Ti5Mo4 (space group P-3m1) was studied in HSE03, where its calculated bandgap energy equals 0.00 eV.
Within PET-MAD-S 1.6 (machine-learned potential), dhcp Al (+2.25% biaxial strain in the (0001) plane) is found to have a lowest Γ-point phonon frequency excluding acoustic modes (imaginary reported as negative) of 90.64 cm^-1.
Within r2SCAN, La2Cd2Ge (space group Cmcm) (-0.75% uniaxial strain along [100]) is found to have an a-axis lattice constant of 4.268 Å, a lattice parameter b of 28.58 Å, a length of lattice vector c of 4.645 Å, a ρ_calc of 6.742 g/cc, an average nearest-neighbor distance of 2.957 Å and a shortest Cd nearest-neighbour distance of 2.724 Å.
Ba3ZrTi2O9 (space group Amm2) (at 12 GPa) was studied in GLLB-SC, where its CBM effective mass equals 0.77 m₀.
Within LDA, VGe2 (space group P6_222) (remark: doubtful: it includes the strain energy of another functional's geometry) is found to have a formation energy per atom of -0.21 eV per atom.
TaV3B4 (space group Cm) (Imm2 order) was studied in SevenNet-l3i5 (machine-learned potential), where its relative energy E_rel (reference: Cm ordering) equals -4.975 meV/atom.
GeSi8C (space group R3m) was studied in r2SCAN+SOC, where its DOS near EF (about ±0.2 eV) equals 0.035 states/eV per atom.
Li2O (space group Pnma) was studied in r2SCAN, where its V/N equals 7.6 Å³ per atom. Experimentally, Li2O (Fm-3m) has a volume of 8.18 Å³/atom (diffraction).
Cu2ZnSnSe4 (space group I-42m) (+2.25% shear strain between [110] and [001]) was studied in SG4, where its calculated bandgap energy equals 0.00 eV. Measurements on unstrained Cu2ZnSnSe4 (tetragonal, I-4) find a band gap of 1.0 eV.
Within HSE06, K5AuBi2 (space group R-3m) is found to have a V/N of 39.2 Å³ per atom.
YBr3 (space group R-3) was studied in HSE06+D3, where its calculated direct band gap equals 5.409 eV, its Hill shear modulus equals 4.49 GPa, its E_Hill equals 11.60 GPa, its elastic stiffness c11 equals 26.09 GPa, its elastic stiffness c12 equals 12.40 GPa and its elastic stiffness c13 equals 1.96 GPa.
Within PET-OMat-S (machine-learned potential), Ca2Pt2Li (space group Immm) is found to have a K0 of 66 GPa.
Within BEEF-vdW, Pt5Ti2Al7 (space group Cmmm) is found to have a V/N of 15.1 Å³ per atom.
Ti6In2C (space group Fm-3m) was studied in LAK, where its net magnetic moment μ equals 0.65 μB per atom.
Within PET-OMAD-S (machine-learned potential), ZnRhTe (space group F-43m) (+2.4% biaxial strain in the (110) plane) is found to have a V/N of 19.2 Å³ per atom.
Within HSE06, In2Al3PAs4 (space group Imm2) is found to have a calculated bandgap energy of 1.93 eV.
ZrSe3 (space group P2_1/m) (+0.8% uniaxial strain along [001]) was studied in HSE06+D3, where its V/N equals 24.3 Å³ per atom. Experiment gives unstrained ZrSe3 (P21/m) a volume of 23.89 Å³/atom (diffraction).
Fe3Rh2PtNi2 (space group Cm) was studied in PBEsol, where its net magnetic moment μ equals 1.31 μB per atom.
Within PBEsol, Ge10Sn3SiC2 (space group Cm) (+1.2% uniaxial strain along [010]) is found to have a calculated bandgap energy of 0.00 eV.
Within rSCAN, Ta2SiSeTe (space group P3m1) (+2% uniaxial strain along [1-100]) is found to have a DOS near EF (about ±0.2 eV) of 0.267 states/eV per atom.
Within SevenNet-0 (machine-learned potential), Pb4V3O10 (space group I4/mmm) (remark: without LO-TO splitting) is found to have a maximum zone-center phonon frequency (no LO-TO splitting) of 645 cm^-1.
Nb3WCo2Si4 (space group C2) was studied in PET-OMat-S (machine-learned potential) (remark: without LO-TO splitting), where its maximum zone-center phonon frequency (no LO-TO splitting) equals 483 cm^-1.
Ag3C (space group P6322) was studied in PBEsol, where its DOS near EF (about ±0.2 eV) equals 0.641 states/eV per atom.
B2 IrAl (+1% uniaxial strain along [110]) was studied in LDA, where its V/N equals 13.2 Å³ per atom.
Mn4FePtNi4 (space group P4/m) was studied in PET-OMat-S (machine-learned potential), where its formation energy per atom equals -0.09 eV per atom.
Within HSE06, Na4IrS4 (space group C2/m) (remark: not the ground state) is found to have a V/N of 22.4 Å³ per atom.
WO3 (space group P-42_1m) was studied in PBEsol, where its formation energy per atom equals -2.21 eV per atom. In the lab, WO3 (P21/c) shows a formation enthalpy of -200 kcal/mol.
La2ScTe (space group Cmme) was studied in PET-MAD-S 1.6 (machine-learned potential) (remark: without LO-TO splitting), where its maximum zone-center phonon frequency (no LO-TO splitting) equals 170 cm^-1.
YbMn2Ge2 (space group I4/mmm) was studied in PBEsol (remark: not the ground state), where its formation energy per atom equals -0.46 eV per atom.
4H-ZnS (space group P63mc) was studied in evGW@r2SCAN, where its calculated bandgap energy equals 4.03 eV. Experiment gives it a band gap of 3.85 eV (4H).
Zn2Hg3SSe4 (space group R3m) was studied in BEEF-vdW, where its V/N equals 27.8 Å³ per atom.
Sr6AsP2At3 (space group C2/m) (C2/m order with 67% unlike pairs) was studied in HSE06, where its calculated bandgap energy equals 2.32 eV.